{"compound": "HgV2P4O14", "space_group": "P-1", "method": "SevenNet-l3i5 (machine-learned potential)", "V/N [Å3/atom]": 13.1, "experiment": "volume 12.29 Å³/atom (diffraction)"}
{"compound": "Ag3AsSe3", "space_group": "R3c", "method": "PBE0@PBE", "calculated direct band gap [eV]": 2.491}
{"compound": "ordered Zn0.5Cd0.5Te", "space_group": "P3m1", "system": "-2.25% uniaxial strain along [11-20], other dimensions held", "method": "PBE", "electron band mass [m_e]": 0.07}
{"compound": "Nb", "space_group": "Im-3m", "method": "PBEsol", "incompressibility [GPa]": 180, "experiment": "bulk modulus 171.8 GPa (single crystal, from measured elastic constants)"}